First-principles data

According to GGA-PBEsol, cubic BaIn2O4 in Fd-3m, #227 (at 4.5 GPa) has a theoretical E_gap of 1.8 eV. In experiments on BaIn2O4 (monoclinic, P21/c) at ambient pressure, the band gap is 2.8 eV (powder, diffuse reflectance).
At the LDA (VWN) level, tetragonal Ta2Au3 in P4/nmm, #129 shows a theoretical E_gap of 0.0 eV.
At the HSE06 level, trigonal In2GaN3 in P-3m1, #164 (+1.5% uniaxial strain along [0001]) shows a theoretical E_gap of 1.4 eV.
At the HSE06 level, trigonal ordered Hf0.2Zr0.8Se2 in P-3m1, #164 shows a theoretical E_gap of 1.0 eV.
According to r²SCAN, Cr3Si-type Ti3Pt (at 1.5 GPa) has a theoretical E_gap of 0.0 eV. Measurements on Ti3Pt (A15, Pm-3n) at ambient pressure find a band gap of 0 eV (a metal, no gap).
According to r2SCAN+rVV10, orthorhombic In3Al2NAs4 in Imm2, #44 (on the lattice of In3Al2NP4) has a theoretical E_gap of 0.0 eV.
According to HSE06, rhombohedral TeSe2 in R-3m, #166 has a theoretical E_gap of 0.4 eV.
At the HSE06 level, scheelite-type SrMoO4 in I41/a, #88 shows a theoretical E_gap of 5.2 eV.